Calculated properties

## hafnium carbide (HfC) in No. 194, B4-type starting model
PBEsol results
bulk modulus: 199 GPa
measured: HfC (Fm-3m): bulk modulus = 241 GPa (298 K)

## In₃Ga₂AlP₆ in No. 8, uniaxially strained by -1% along [100]
PBE0@PBE results
computed band gap: 2.36 eV

## calcium orthostannate (Ca₂SnO₄) in No. 55, uniaxially strained by -1% along [001]
PET-MAD-S 1.6+D3(BJ) (machine-learned potential) results
volume: 12.8 Å³/atom
measured: unstrained Ca2SnO4 (Pbam): volume = 13.02 Å³/atom (diffraction)

## Pb₃Hf₂O₇ in No. 139, pressure: 1.5 GPa
HSE06 results
computed band gap: 3.05 eV

## half-Heusler MgCuSn
PBEsol results
density of states within about 0.2 eV of the Fermi level: 0.340 states/eV per atom
mean Fermi velocity: 9.979 10⁵ m/s
Drude plasma energy (mean over directions): 7.039 eV
resistivity times mean free path, ρλ (mean over directions): 10.71 10⁻¹⁶ Ω m²

## ordered Ta₂.₅Nb₂.₅N₆ in No. 150
MACE-MPA-0 (machine-learned potential) results
formation energy: -1.15 eV/atom

## InGaZnO4 in R3m, +2.4% biaxial strain in the (0001) plane
PBEsol results
volume: 12.0 Å³/atom

## brookite titanium dioxide in No. 61
LDA results
volume: 10.4 Å³/atom
measured: volume = 10.72 Å³/atom (diffraction)

## gray antimony (Sb), (101̄0) in-plane biaxial strain of -2%
PBE results
lattice constant c: 11.25 Å
density: 6.529 g/cm³
mean distance to the nearest neighbour: 2.935 Å
shortest distance from Sb to its first shell of neighbours: 2.935 Å
longest distance from Sb to its first shell of neighbours: 2.981 Å
strain normal to the (10-10) plane: 1.524 %
measured: unstrained Sb (arsenic structure, R-3m): a = 4.31, c = 11.279 Å (299 K, X-ray diffraction); unstrained Sb (α, R-3m): density = 6.68 g/cm³

## spinel cobalt rhodite, (001) biaxial strain, ε∥ = -2.25%, ε⊥ = 0
PBE results
mean distance to the nearest neighbour: 1.966 Å
shortest distance from Co to its first shell of neighbours: 1.933 Å
longest distance from Co to its first shell of neighbours: 1.933 Å

## cubic cesium lead bromide in No. 221, shear strain of +4.5% between the [110] and [001] directions
WC results
remark: doubtful: the result may have an error that comes from the set-up or the analysis
electron effective mass: 0.21 m_e

## BAlP₂ in No. 115, shear strain of +1.5% between the [110] and [001] directions
PBEsol results
remark: without LO-TO splitting
highest zone-center phonon: 667 cm-1

## cubic potassium niobate, uniaxially strained by -2.4% along [111]
PBEsol results
remark: doubtful: the result may have an error that comes from the set-up or the analysis
electron effective mass: 0.38 m_e

## ordered Hf₀.₅Zr₀.₅NbN₂ in No. 25
PET-MAD-S 1.6 (machine-learned potential) results
volume: 11.2 Å³/atom

## CSi3 in P-4m2
GFN1-xTB (tight binding) results
volume: 16.0 Å³/atom

## GeBi₂Se₂Te₂ in No. 44
SCAN results
remark: doubtful: the gap is so narrow that the bands may be crossed or inverted
computed smallest direct gap: 0.026 eV